According to MS1, Al2GeSe (I-42d) has an average volume per atom of 23.9 Å³ per atom. According to PBEsol, RaMnSeO$_6$ (P312) (at 6 GPa) has an average volume per atom of 13.3 Å³ per atom. According to r2SCAN, the lanthanum oxide LaO$_2$ (P4$_2$/mnm) has an average volume per atom of 16.4 Å³ per atom. According to PBEsol, intermetallic RuNiCu$_5$Al (Pmm2) (at 8 GPa) has an average volume per atom of 11.4 Å³ per atom. According to PBEsol, intermetallic Sc$_3$PdNi$_2$ (P4/mmm) has an average volume per atom of 16.0 Å³ per atom. At the BEEF-vdW level, the hafnium cobalt nickel silicide Hf$_3$Co$_2$NiSi$_3$ (P3m1) shows an average volume per atom of 16.5 Å³ per atom. According to r2SCAN, the cesium rubidium rhenium oxide CsRbReO$_4$ (I$\bar{4}$) has an average volume per atom of 29.2 Å³ per atom. According to PET-OMat-S (machine-learned potential), the palladium telluride PdTe$_5$ (C2/m) (+1% biaxial strain in the (001) plane) has an average volume per atom of 29.7 Å³ per atom. According to SevenNet-0+D3(BJ) (machine-learned potential), HfSi$_5$N$_8$ (F$\bar{4}$3m) has an average volume per atom of 9.2 Å³ per atom. According to r2SCAN, the hafnium tantalum nitride Hf$_3$Ta$_2$N$_5$ (C2/m) has an average volume per atom of 11.2 Å³ per atom. At the HSE06 level, RaMgAsH (P3m1) shows an average volume per atom of 23.8 Å³ per atom. At the HSE06 level, the lutetium bismuth oxide LuBiO$_3$ (R3c) shows an average volume per atom of 15.7 Å³ per atom. At the r2SCAN level, intermetallic Ni$_2$CuIn$_5$ (Imm2) shows an average volume per atom of 19.7 Å³ per atom. According to r2SCAN, La4RhAu2In (R-3m) has an average volume per atom of 26.7 Å³ per atom. According to r2SCAN, CdGaSbS (R3m) has an average volume per atom of 27.2 Å³ per atom. According to HSE06+D3, C$_{22}$H$_{16}$N$_2$ (P2$_1$/c) (at 2 GPa) has an average volume per atom of 8.9 Å³ per atom. As measured, C22H16N2 (P21/c) at ambient pressure has a volume of 10.29 Å³/atom (120 K, diffraction). At the PET-MAD-S 1.6 (machine-learned potential) level, K4Sn4As2BiSb (I4mm) shows an average volume per atom of 35.5 Å³ per atom. According to rVV10, C$_6$I$_2$N$_4$S$_2$ (P2$_1$/c) (at 6 GPa) has an average volume per atom of 14.3 Å³ per atom. According to HSE06, the potassium actinium chloride KAcCl$_4$ (Imma) has an average volume per atom of 31.5 Å³ per atom. According to r2SCAN, the silver palladium oxide Ag$_2$PdO$_2$ (Immm) (-1% biaxial strain in the (010) plane) has an average volume per atom of 13.5 Å³ per atom. In experiments on unstrained Ag2PdO2 (Immm), the volume is 13.56 Å³/atom (diffraction). At the PBEsol level, the bismuth telluride Bi$_2$Te$_3$ (Fdd2) (+1% biaxial strain in the (100) plane) shows an average volume per atom of 34.6 Å³ per atom. Measurements on unstrained Bi2Te3 (R-3m) find a volume of 33.87 Å³/atom (diffraction). According to PET-OMat-S (machine-learned potential), intermetallic RbMnBi (P4/nmm) (remark: not the ground state) has an average volume per atom of 35.6 Å³ per atom. According to PET-OMat-S (machine-learned potential), tiemannite (HgSe) has an average volume per atom of 30.8 Å³ per atom. In the lab, HgSe (F-43m) shows a volume of 28.07 Å³/atom (diffraction). At the PBEsol level, intermetallic Mo$_{12}$IrRh$_3$ (Fm$\bar{3}$) shows an average volume per atom of 15.0 Å³ per atom. According to rVV10, V2Sn3Se10 (P-3m1) (at 2 GPa) has an average volume per atom of 23.5 Å³ per atom. According to PBEsol, paraelectric LiTaO$_3$ has an average volume per atom of 10.6 Å³ per atom. When LiTaO3 (R3c) is measured, the volume is 10.56 Å³/atom (diffraction). At the PBEsol level, ordered Hg$_{0.5}$Zn$_{0.5}$Te (P3m1) shows an average volume per atom of 31.2 Å³ per atom. At the r2SCAN level, HfZr$_7$C$_4$N (R3m) shows an average volume per atom of 15.7 Å³ per atom. At the r2SCAN+rVV10 level, the lanthanum platinum arsenide LaPtAs (I4$_1$md) shows an average volume per atom of 22.5 Å³ per atom. At the r2SCAN+D3(BJ)-ATM level, C$_6$H$_3$F$_3$ (C2/c) (at 3 GPa) shows an average volume per atom of 9.2 Å³ per atom. Experimentally, C6H3F3 (C2/c) at ambient pressure has a volume of 11.65 Å³/atom (233 K, diffraction). According to MEAM (force field), Pt4Cu3 (R3) (-1% uniaxial strain along [1-100]) has an average volume per atom of 13.8 Å³ per atom. According to r2SCAN, Zr$_3$IrCoNiAl$_3$ (P$\bar{6}$) has an average volume per atom of 16.2 Å³ per atom.